compound; space group; system; method; remark; result; experiment
CuCdGaS3; I-42d; -; derived from HSE06, and from the study of doping limits (r²SCAN, against HSE06's band edges); -; Fermi energy range ΔE_F between the two doping limits 1.16 eV; -
NdZnAsO; P4/nmm; -; HSE06; 4f levels left out; computed minimum direct band gap 1.60 eV; optical gap = 1.9 eV (roughly, at an unstated temperature, by optical measurement)
Au2CdIn; Pm; -; r2SCAN; -; "mass density 12.60 g/cm³; energy relative to the most stable decomposition products 20 meV atom⁻¹; E_coh 2.81 eV atom⁻¹; electronic DOS g(E_F) 0.31 per eV per atom"; -
BaAl3Sn; I4mm; -; r2SCAN; -; "shear modulus 29 GPa; Young's modulus 73 GPa"; -
InTi3N2; P63/mmc; -; r2SCAN; -; "shear modulus 119 GPa; Young's modulus 292 GPa"; -
Ta2PdS6; C2/m; -; r²SCAN+rVV10; -; volume per atom 20 Å³/atom; volume = 19.25 Å³/atom (diffraction)
KMo(PO4)2; C2/m; -; r²SCAN+U; -; mass density 3.13 g/cm³; -
RuMo2Se4; P-1; (100) surface; the study of adsorption in HSE06 (starting from r²SCAN+rVV10's structures); -; E_ads of CO (HSE06) -1.29 eV; -